compound	space group	system	functional	remark	result	experiment
barium niobium tin oxide Ba2NbSnO6	P4/mmm, tetragonal	-	PBE	-	near-Fermi-level density of states (DOS, window half-width ≈ 0.2 eV) 0.071 states/eV per atom	-
LaPt	Cmcm	-	PBE	-	near-Fermi-level density of states (DOS, window half-width ≈ 0.2 eV) 0.760 states/eV per atom; average Fermi velocity 5.269 10⁵ m/s	-
hcp Co	-	biaxial ε_∥ = +1.6%, (0001) plane	WC	-	near-Fermi-level density of states (DOS, window half-width ≈ 0.2 eV) 0.824 states/eV per atom; spin polarization near the Fermi level -62.64 %; largest local spin magnetic moment μ_spin 1.612 μ_B	unstrained Co (P63/mmc): ordered moment = 1.71 μB (powder, for Co)
Nb-Ru-Ag compound Nb2RuAg	P4/mmm, tetragonal	in the unit cell of Nb2RuCu	PBEsol	-	near-Fermi-level density of states (DOS, window half-width ≈ 0.2 eV) 0.831 states/eV per atom; average Fermi velocity 3.199 10⁵ m/s	-
VAlN2H	P-6m2, hexagonal	-	SCAN	-	near-Fermi-level density of states (DOS, window half-width ≈ 0.2 eV) 0.143 states/eV per atom; spin polarization near the Fermi level -6.26 %; largest local spin magnetic moment μ_spin 0.878 μ_B	-
Ta-W-Mo compound TaWMo6	Pm, monoclinic	biaxial ε_∥ = -1%, (001) plane	PBEsol	-	near-Fermi-level density of states (DOS, window half-width ≈ 0.2 eV) 0.551 states/eV per atom; E(ε) − E(0) 4.540 meV/atom; direction-averaged in-plane stress σ_ip (positive for tension) -4.471 GPa	-
Zr2SSe3	P3m1	-	PBE	doubtful	near-Fermi-level density of states (DOS, window half-width ≈ 0.2 eV) 0.214 states/eV per atom	-
B2 IrAl	Pm-3m, cubic	-	PBE	doubtful	near-Fermi-level density of states (DOS, window half-width ≈ 0.2 eV) 0.286 states/eV per atom	-